Simulation summary

ZrMoS<sub>4</sub> [P-6m2] ((0001)-plane biaxial strain: -2.4%) was studied in PBE+D3(BJ), where its lowest optical phonon at the zone centre (negative if imaginary) equals 26.42 cm⁻¹.

Fe3NiB4 [Imm2] (+2.4% biaxial strain in the (010) plane) was studied in DFT (PBEsol), where its lattice constant a equals 2.982 Å, its lattice constant b equals 2.843 Å, its lattice constant c equals 15.02 Å, its density equals 7.031 g/cm³, its mean distance to the nearest neighbour equals 1.969 Å and its shortest distance from Ni to its first shell of neighbours equals 2.123 Å.

2H-WSSe [P6<sub>3</sub>mc] (shear strain of +1.8% between the [0001] and [11-20] directions) was studied in GW (G0W0 from PBEsol), where its calculated band gap equals 1.13 eV. Measurements on WSSe (P3m1) find an optical gap of 1.84 eV (film, 1 layer, photoluminescence band centre).

Within DFT (PBEsol), Sr<sub>2</sub>TiSnO<sub>6</sub> [P4/mmm] (under 7.5 GPa) is found to have a volume of 12.1 Å³/atom.

Within DFT (PBE), AuCuSn2 [Pmma] is found to have a density of states within about 0.2 eV of the Fermi level of 0.348 states/eV per atom.

ZrTaC<sub>2</sub> [P4/mmm] (shear strain of +4.5% between the [001] and [110] directions) was studied in PET-OMAD-S (machine-learned potential) (remark: without LO-TO splitting), where its highest zone-center phonon equals 649 cm-1.

wurtzite AlN ((0001)-plane biaxial strain: -1%) was studied in DFT (PBE), where its strain normal to the (0001) plane equals 0.537 %.

Within SevenNet-0 (machine-learned potential), ZrNiSn [P-62m] is found to have a lowest optical phonon at the zone centre (negative if imaginary) of 62.78 cm⁻¹.

HfCo<sub>6</sub>Ge<sub>4</sub>Si<sub>2</sub> [P-6m2] was studied in vdW-DF-cx, where its volume equals 12.6 Å³/atom.

ordered GaP<sub>0.4</sub>As<sub>0.4</sub>Sb<sub>0.2</sub> [R3m] was studied in DFT (PBEsol), where its formation energy equals -0.27 eV/atom.

VIrSi [F-43m] was studied in DFT (LDA) (remark: doubtful: the gap is so narrow that the bands may be crossed or inverted), where its calculated smallest direct gap equals 0.803 eV.

Within MACE-MPA-0 (machine-learned potential), Cs<sub>2</sub>S [P6<sub>3</sub>/mmc] is found to have a volume of 39.6 Å³/atom. Experiment gives Cs2S (Pnma) a volume of 39.93 Å³/atom (diffraction).